Ga$_{3}$AlAs$_{4}$ (space group Pc) / PW91 (remark: doubtful: it includes the strain energy of another functional's geometry) / formation energy from the elements -0.4 eV per atom
NiBr$_{2}$ (space group P$\bar{3}$m1) / DFT-LDA / cell volume per atom 21 Å³ per atom [experimental value: NiBr2 (R-3m): volume = 24.21 Å³/atom (diffraction)]
PbMg$_{3}$Se$_{2}$Te$_{2}$ (space group R3m) / r²SCAN / orientationally averaged effective hole mass (harmonic average) 0.421 m0
Pr₂TiAlO₆ (space group R3̄), uniaxially strained by -0.5% along [0001] / r²SCAN / maximum local spin moment 2.139 μ_B
BaSe3 (space group P-421m), +0.75% biaxial strain in the (001) plane / vdW-DF-cx / strain energy 0.763 meV per atom / average in-plane stress (tensile positive) 0.591 GPa
SnBiSbS$_{4}$ (space group R3m) / rVV10 (remark: without LO-TO splitting) / highest optical phonon frequency at Γ 250 cm-1
HfSiCSn (space group P3m1) / rev-vdW-DF2 / electronic DOS in a window of about ±0.2 eV centered on the Fermi energy 0.574 states/eV per atom / average electron speed at the Fermi level 2.866 10⁵ m/s
TiZr$_{2}$O$_{6}$ (space group P$\bar{3}$m1) / GGA-PBEsol / cell volume per atom 10 Å³ per atom
LuYSi2O7 (space group C2/c) / r²SCAN / orientationally averaged effective hole mass (harmonic average) 2.561 m0
Zn4VN4 (space group P-43m), at 2.5 GPa / GGA-PBEsol / electronic DOS in a window of about ±0.2 eV centered on the Fermi energy 0.363 states/eV per atom / spin polarization near the Fermi level 71.38 % / maximum local spin moment 0.851 μ_B
Al$_{3}$PAs$_{2}$ (space group P3m1) / DFT-LDA / orientationally averaged effective hole mass (harmonic average) 0.270 m0 / Hill-averaged shear modulus G$_{H}$ 43.14 GPa / Young's modulus (Voigt–Reuss–Hill average) 109.8 GPa / elastic stiffness constant C$_{11}$ 146.5 GPa / elastic stiffness constant C$_{12}$ 52.03 GPa
Ca$_{2}$Hf$_{2}$GeCl$_{5}$ (space group Immm) / GGA-PBE (remark: doubtful: it relaxed to a cell whose proportions differ from the given one's by over 8%) / electronic DOS in a window of about ±0.2 eV centered on the Fermi energy 0.315 states/eV per atom
Bi$_{3}$SbSe$_{6}$, free-standing 2D crystal / r²SCAN (remark: doubtful) / ionisation energy 6.0 eV
InP, +1% isotropic strain within the (001) plane / GGA-PBE / mass per unit volume 4.535 g cm⁻³ / average nearest-neighbor distance ⟨d$_{NN}$⟩ 2.588 angstrom / minimum distance from In to its nearest neighbors 2.588 angstrom / largest In–ligand distance in the first coordination shell 2.588 angstrom / strain perpendicular to the (001) plane -1.058 % [experimental value: unstrained InP (cubic, F-43m): density = 4.79 g/cm³]
Pb8S2Se3Te3 (space group Pmm2), +2% uniaxial strain along [001] / GGA-PBE / cell volume per atom 32 Å³ per atom
KNa$_{2}$VO$_{3}$ (space group Pnma) / PBE+U / cell parameter a 6.666 angstrom / b lattice parameter 6.452 angstrom / unit-cell edge length c 10.32 angstrom
3R-NbS2 (space group R3m), +1.5% shear strain between [0001] and [11-20] / PBE+D3(BJ) / computed electronic band gap 0.0 eV [experimental value: unstrained NbS2 (2H, P63/mmc): band gap = 0 eV (a metal, no gap)]
Hf$_{2}$Si$_{3}$C$_{5}$ (space group P3m1) / GGA-PBEsol / cell volume per atom 13 Å³ per atom
CsCl-type RuTi / r²SCAN+rVV10 / computed electronic band gap 0.0 eV [experimental value: band gap = 0 eV (B2, a metal, no gap)]
6H-SiC (space group P6$_{3}$mc), +2% isotropic strain within the (0001) plane / GGA-PBEsol / strain perpendicular to the (0001) plane -0.403 %
Mn$_{2}$HgSn (space group Pmmm), +3% isotropic strain within the (100) plane / DFT-LDA / computed electronic band gap 0.0 eV
SrI$_{2}$ (space group Fm$\bar{3}$m), -1.5% isotropic strain within the (001) plane / r²SCAN / orientationally averaged effective hole mass (harmonic average) 0.607 m0 / strain energy 3.860 meV per atom / average in-plane stress (tensile positive) -0.931 GPa
MoIrGe2 (space group P21), -2.4% biaxial strain in the (001) plane / MS2 / electronic DOS in a window of about ±0.2 eV centered on the Fermi energy 0.567 states/eV per atom
BaMnSb$_{2}$ (space group I4/mmm) / HSE / maximum local spin moment 4.317 μ_B [experimental value: ordered moment = 3.95 μB (for Mn, at 4 K, by neutron diffraction, on a single crystal)]